Computed values

## AgCuGa2O4 [P-6m2], biaxially strained by -2.4% in the (0001) plane
r²SCANh results
calculated Eg^dir: 2.630 eV

## InAl2As2P [P3m1]
MS2 results
enthalpy of formation: -0.5 eV atom⁻¹

## YInSb2S8 [C2/m]
HSE06+D3(BJ) results
enthalpy of formation: -0.8 eV atom⁻¹

## Cd3Hg2Se2Te3 [R3m]
PET-OMAD-S (machine-learned potential) results
volume: 32 Å^3/atom

## RbCaCO3F [P-6m2]
HSE06+BSE results
binding energy Eb of the lowest-energy direct exciton: 2.037 eV
n at 589 nm including e–h interaction: 1.660

## Ta3NbAs4O4 [P1]
r2SCAN results
enthalpy of formation: -1.4 eV atom⁻¹

## thallium(I) fluoride [P4/nmm], pressurized to 1.5 GPa
LDA results
volume: 18 Å^3/atom
expt.: TlF (P4/nmm) at ambient pressure: volume 21.91 Å³/atom (diffraction)

## MgGa2PbN4 [I-42m]
r²SCAN+rVV10 results
volume: 13 Å^3/atom